DFT results

Within DFT (r2SCAN), a (110) film of TiPt2Al (about 8 Å thick, with In for the outermost Al) is found to have a D(E) averaged from about 0.2 eV below to about 0.2 eV above E_F of 0.570 states/eV per atom, a degree of spin polarisation around E_F of 8.56 % and a max. atomic spin moment m_s of 0.701 Bohr magnetons.

Within DFT (PBEsol), the hexagonal Sc₂TeSe (112̄0) surface [P6₃/mmc] (9.7 Å slab) is found to have a D(E) averaged from about 0.4 eV below to about 0.4 eV above E_F of 0.711 states/eV per atom.

tetragonal Y₄P₃Se [I4/mmm] was studied in DFT-LDA, where its D(E) averaged from about 0.4 eV below to about 0.4 eV above E_F equals 0.234 states/eV per atom.

In4Al2B2SbAs7 [Cm] was studied in MACE-MPA-0 (machine-learned potential), where its compression modulus equals 64 GPa.

Within HSEsol, a neutral Ge vacancy (site 1 of 3) in La2Pt3InGe4 [P-4m2] (30-atom cell) is found to have a D(E) averaged from about 0.4 eV below to about 0.4 eV above E_F of 0.299 states/eV per atom.

Within hybrid DFT (HSE06), the tetragonal Zn₅S₄Te (100) surface [I4̄] (17.4 Å slab) is found to have an IP of 6.3 eV.

tetragonal TiCoAl [I4mm] was studied in HSE12s, where its D(E) averaged from about 0.4 eV below to about 0.4 eV above E_F equals 0.609 states/eV per atom.

Within MACE-MPA-0 (machine-learned potential), LaYAl2O6 [Imm2] is found to have a compression modulus of 187 GPa.

A neutral Al-on-Zr antisite in Zr2Al2Si2C5 [R-3m] (33-atom cell, from the pure elements) was studied in DFT-LDA (remark: doubtful: it includes the strain energy of another functional's geometry), where its energy of formation equals 2.8 eV.

Within DFT (PBEsol), the tetragonal Ti₂CoPd (110) surface [P4/mmm] (4.0 Å slab) (remark: doubtful) is found to have a magnetization M of 0.0 μ_B/atom.

orthorhombic BaVN₃ [Cmcm] was studied in MS0, where its D(E) averaged from about 0.2 eV below to about 0.2 eV above E_F equals 0.148 states/eV per atom.

Within DFT (r2SCAN), tetragonal SrAuP [I4̄m2] is found to have a D(E) averaged from about 0.2 eV below to about 0.2 eV above E_F of 0.151 states/eV per atom.

Within HSE12s, the (10-10) surface of Sc4RhPt2Zn [R-3m] (4.0 Å film) is found to have a calculated electronic band gap of 0.0 eV.

Within DFT (r2SCAN), a nitrogen-on-oxygen substitution (N_{O}) (next to 2 Hf and 1 Sn) in orthorhombic HfSnO₄ [Pmn2₁] (6.25% N-doped) is found to have an a of 3.217 angstrom, a lattice constant b of 9.609 angstrom, a length of lattice vector c of 4.806 angstrom, a mean distance between the dopant and its 3 nearest neighbours of 2.134 angstrom and a volume change per atom of 0.829 %.

Within v2-sregTM, the tetragonal LaSc₂In₃ (101) surface [P4/mmm] (10.3 Å slab) is found to have a D(E) averaged from about 0.2 eV below to about 0.2 eV above E_F of 0.845 states/eV per atom.

Within DFT (r2SCAN), SrAg2SeTe [P3m1] is found to have a direction-averaged hole mass m_h (harmonic mean) of 0.293 m_0.

Within hybrid DFT (HSE06), the rhombohedral PtAgCu₅Al (112̄0) surface [R3m] (8.3 Å slab) is found to have a calculated electronic band gap of 0.0 eV.

A neutral N-on-Ga antisite (site 2 of 3) in InGa5Al2N8 [C222] (32-atom cell, from the pure elements) was studied in r2SCAN+SOC (remark: doubtful: it includes the strain energy of another functional's geometry), where its energy of formation equals 7.4 eV.

A zinc-on-gallium substitution (Zn_{Ga}) (next to 4 Cu, 4 Ga and 2 Pd) in orthorhombic Pd₂Cu₃Ga₈ [Cmmm] (sublattice concentration 1/16) was studied in PET-OMat-S (machine-learned potential), where its energy of substitution equals 0.0 eV.

Experiment gives bulk HfO2 (monoclinic, P21/c) a band gap of 5.7 eV. the cotunnite HfO₂ (010) surface [Pnma] (4.9 Å slab) was studied in HISS+SOC, where its calculated electronic band gap equals 7.0 eV.

Within DFT (PBEsol), hexagonal Nb₆FeAs₂ [P6̄2m] is found to have a compression modulus of 205 GPa.

Experimentally, Cd2ZnSe3 (alloy, P63mc) has a band gap of 1.99 eV (295 K, photoluminescence). trigonal Cd₂ZnSe₃ [P31m] was studied in r2SCAN+D4, where its calculated electronic band gap equals 1.2 eV.

Pd3PtP2Te6 [P-3m1] was studied in HSE12, where its D(E) averaged from about 0.4 eV below to about 0.4 eV above E_F equals 0.271 states/eV per atom.

A phosphorus-on-nitrogen substitution (P_{N}) (next to 3 Mg and 2 Ta) in monoclinic Mg₂TaN₃ [C2/c] (sublattice concentration 1/24) was studied in DD-PBE0, where its calculated largest energy gap near the Fermi level equals 2.486 eV and its calculated gap between the highest occupied and lowest unoccupied levels equals 2.486 eV.